DFT results

C8H8OS2 (#2) by r2SCAN+D3(BJ)-ATM → volume 10 Å³ per atom [experimental value: volume = 10.56 Å³/atom (123 K, diffraction)]
MnFe2Al4 (#166) by r2SCAN → volume 14 Å³ per atom